[r2SCAN meta-GGA] InCu (space group P4/nmm): mean atomic volume = 17.9 Å³/atom
[DFT (PBEsol)] indium phosphide (InP), pressurized to 8 GPa: mean atomic volume = 23.0 Å³/atom; vs experimental value: InP (F-43m) at ambient pressure: volume 25.03 Å³/atom (diffraction)
[PET-MAD-S 1.6 (machine-learned potential)] CuAu-ordered GaAlAs₂ (space group P4̄m2), (110) plane strained biaxially by +1.2%: mean atomic volume = 23.2 Å³/atom
[DFT-LDA] CaRu₂P₂ (calcium ruthenium phosphide) (space group I4/mmm): mean atomic volume = 15.3 Å³/atom
[EAM (force field)] L21 ZrCu₂Al: mean atomic volume = 15.2 Å³/atom
[r2SCAN meta-GGA] NbAlC (niobium aluminum carbide) (space group P4/nmm): mean atomic volume = 13.1 Å³/atom
[GFN1-xTB (tight binding)] luzonite-type InGa₃P₄: mean atomic volume = 23.1 Å³/atom
[rev-vdW-DF2] anti-CdI2-type tantalum hemicarbide, pressurized to 6 GPa: mean atomic volume = 13.4 Å³/atom; vs experimental value: Ta2C (P-3m1) at ambient pressure: volume 13.77 Å³/atom (293 K, diffraction)